Formula, Symmetry, System, observed, Method, Result
Ti2WPt3, P3m1, at 3 GPa, -, PBEsol, unit-cell parameter a 2.784 angstrom; lattice parameter c 13.47 angstrom; volumetric mass density 15.88 g/cc; average nearest-neighbour interatomic distance 2.690 angstrom; minimum distance from Ti to its nearest neighbors 2.655 angstrom; distance from titanium to the furthest atom in its first coordination sphere 2.856 angstrom
awaruite (Ni3Fe), -, -, "C11 246 GPa (298 K), C12 153.8 GPa (rectangular parallelepiped resonance)", r2SCAN, density of states within about 0.2 eV of the Fermi energy 0.608 states/eV per atom; spin polarization near the Fermi level -57.00 %; Hill shear modulus 103.7 GPa; VRH Young's modulus 267.0 GPa; second-order elastic constant C11 294.8 GPa; second-order elastic constant C12 167.3 GPa
orthorhombic LaPdSn2, Cmcm, -, -, HSE12+SOC, average volume per atom 24.9 Å3/atom
tetragonal Pb3Cd2S5, I4/mmm, -, -, r2SCAN, average volume per atom 24.3 Å3/atom
cubic Sr4SO3, P-43m, -, -, r2SCAN, calculated lowest direct band-gap energy E_dir 2.792 eV
RhCu3, I4/mmm, +3.6% shear strain between [100] and [001], -, LDA, density of states within about 0.2 eV of the Fermi energy 0.697 states/eV per atom; mean magnitude of the group velocity on the Fermi surface 2.182 10⁵ m/s
rhombohedral Ti2ScN, R-3m, -, -, r2SCAN, second-order elastic constant C13 48.19 GPa; second-order elastic constant C33 261.0 GPa; second-order elastic constant C44 31.57 GPa; ν (Hill average) 0.288; longitudinal sound velocity vl (polycrystalline) 6.938 km s⁻¹; S-wave velocity of the polycrystalline material 3.783 km s⁻¹
monoclinic BiSeBr, P21/m, -, -, HSE06+BSE, optical transition energy (median) 3.810 eV
orthorhombic PdAg2Te, Cmcm, -, -, optPBE-vdW, density of states within about 0.2 eV of the Fermi energy 0.121 states/eV per atom
wolframite InTaO4, P2/c, "(001) biaxial strain, ε = +0.5%", -, PBEsol, hole eff. mass (directional harmonic avg.) 1.984 m₀; strain energy per atom 0.442 meV/atom; average in-plane stress (tensile positive) 1.414 GPa
orthorhombic Cr2Ru3Rh3Zn4, Pmmm, -, -, PBEsol, ΔHf -0.09 eV per atom
tetragonal V4Mn, I4/m, -, -, HSE06, ΔHf 0.15 eV per atom